When CaMg₂Cd₃ [P4/mmm] is calculated with MACE-MPA-0 (machine-learned potential), the C44 is 26.96 GPa and the isotropic Poisson ratio (VRH) is 0.304.
We ran DFT (PBEsol) on LaAgSeTe [R3̄m] and found that its formation energy per atom is -1.2 eV/atom.
We ran PET-OMat-S (machine-learned potential) on In2Ga2AlAs5 [R3m] and found that its formation energy per atom is -0.3 eV/atom.
Experiment gives unstrained InNbO4 (P2/c) a highest zone-centre phonon of 817 cm⁻¹ (powder, Raman spectroscopy). We ran r2SCAN meta-GGA on monoclinic InNbO₄ (sheared by +1.5% between the [100] and [010] axes) (remark: without LO-TO splitting) and found that its maximum zone-center phonon frequency (no LO-TO splitting) is 808 1/cm.
When In3Ga2P2Sb3 [R3m] (+1% uniaxial strain along [0001]) is calculated with SOGGA, the mean atomic volume is 28 Å^3/atom.
We ran DFT (PBEsol) on In2Ga3BP6 [Pmm2] (on the lattice of In2Ga3BAs6) (remark: without LO-TO splitting) and found that its maximum zone-center phonon frequency (no LO-TO splitting) is 554 1/cm.
When Fr₄BiAsP₄ [Fmm2] is calculated with DFT (PBEsol) (remark: doubtful: the cell and its end members may not have kept one structure), the alloy formation enthalpy from the Fmmm parent compounds Fr₂AsP₂ and Fr₂BiP₂ is 2.480 meV per atom.
When Co₂PdSn₄ [R3̄m] is calculated with r2SCAN meta-GGA, the mean atomic volume is 19 Å^3/atom.